Computed values

HSE06@PBE run on KSbS2 [C2/c, no. 15], (0 0 1) face, 8.9 Å thick layer finished: calculated band gap = 2.17 eV; vs observed: bulk KSbS2 (C2/c): band gap 1.67 eV (polycrystal, 300 K, database entry flagged as not calculated)
PBEsol run on TiNb2MoN4 [P-6m2], (11-20) surface, 7.3 Å film finished: calculated band gap = 0.00 eV
PBE run on In2CS [P3m1, no. 156], (11-20) face, 7.6 Å thick layer finished: calculated band gap = 0.51 eV
HSE06@PBE run on SnPtS2Se2 [Pm], sheet, 1 layer finished: calculated band gap = 1.57 eV
LDA run on KTiPBr [R3m], (11-20) surface, 5.7 Å film (remark: doubtful: the cells may differ in a second way, such as a distortion that only some of them made, so their differences needn't come from the stated change) finished: calculated band gap = 0.21 eV
LDA run on FePtNi2 [Pmmm], (110) surface, 6.3 Å film finished: calculated band gap = 0.00 eV
PBE+D3 run on InAlO3 [P63/mmc], (10-10) surface, 8.5 Å film finished: calculated band gap = 1.41 eV
r²SCAN run on BaSi [Cmcm, no. 63] finished: calculated band gap = 0.00 eV
PBEsol+D3(BJ) run on hexagonal GaTe [P6_3/mmc, no. 194], two-dimensional structure, layer count 2 finished: calculated band gap = 0.80 eV; vs observed: GaTe (P63/mmc): smallest direct gap 1.45 eV (film, optical transmission)
RPBE run on monoclinic InGaO3 [C2/m, no. 12] finished: calculated band gap = 1.83 eV; vs observed: band gap 3.3 eV (β-Ga2O3 type, approximate)
PBE run on ZnSiO3 [C2/m, no. 12], (1 0 0) face, 11.8 Å thick layer finished: calculated band gap = 1.37 eV
PBE run on KNa5Sb2O8 [P2] finished: calculated band gap = 2.27 eV
PBEsol run on Fe2AsI [P-6m2, no. 187], (11-20) face, 7.5 Å thick layer finished: calculated band gap = 0.00 eV
HSE06@PBE run on zinc blende SnC [F-43m, no. 216], (1 1 0) face, 3.6 Å film with H-terminated surfaces finished: calculated band gap = 3.86 eV
PBEsol+D3 run on Al4BAs5 [R3m, no. 160] finished: calculated band gap = 0.22 eV
HSE06@PBE run on tetragonal BaO2 [I4/mmm] finished: calculated band gap = 3.89 eV
HSE06@PBE run on Mg2CdO3 [Immm, no. 71] finished: calculated band gap = 3.21 eV
LDA run on Li2NaAgS2 [P-4m2, no. 115] finished: calculated band gap = 1.56 eV
HSE06@PBE run on Na2MgCl4 [Pbam], (100) surface, 10.3 Å film finished: calculated band gap = 5.17 eV
HSE06@PBE run on periclase (MgO), (1 1 0) face, 8.9 Å thick layer finished: calculated band gap = 3.67 eV; vs observed: bulk MgO (Fm-3m): band gap 7.8 eV (direct)
HSE06@PBE run on w-BN [P6_3mc, no. 186], (11-20) face, 6.4 Å thick layer finished: calculated band gap = 5.06 eV; vs observed: bulk BN (hexagonal, P63/mmc): band gap 6.4 eV (approximate)
PBE run on GaAlPSb [R3m, no. 160], (11-20) face, 6.1 Å thick layer finished: calculated band gap = 0.00 eV
PBE0 run on Si3As4 [P-43m, no. 215] finished: calculated band gap = 1.65 eV
LDA run on HfSn, (11-20) film, about 8 Å thick finished: calculated band gap = 0.00 eV
PBE run on A15 W, (1 1 1) face, 4.0 Å thick layer finished: calculated band gap = 0.00 eV; vs observed: bulk W (β, Pm-3n): band gap 0 eV (a metal, no gap)
r²SCAN+rVV10 run on TaTi2Se6 [C2/m, no. 12] finished: calculated band gap = 0.00 eV
revPBE+D3(BJ) run on CdO, (001)-oriented slab, around 12 angstroms thick, outermost cadmium swapped out for magnesium finished: calculated band gap = 0.66 eV
PBE run on TaWSe4 [C2/m, no. 12] finished: calculated band gap = 0.00 eV
HSE06 run on GaScO3 [Cm, no. 8] finished: calculated band gap = 4.76 eV
PBE run on AlSb [F-43m], (110) surface, 15.2 Å film finished: calculated band gap = 0.53 eV; vs observed: bulk AlSb (zincblende, F-43m): band gap 1.62 eV
HSE06@PBE run on MgZnSSe [P3m1, no. 156], (11-20) face, 8.1 Å thick layer finished: calculated band gap = 3.53 eV
revPBE run on ordered PtGe0.5Si0.5 [P2_1/m, no. 11], (0 1 0) face, 5.5 Å thick layer finished: calculated band gap = 0.00 eV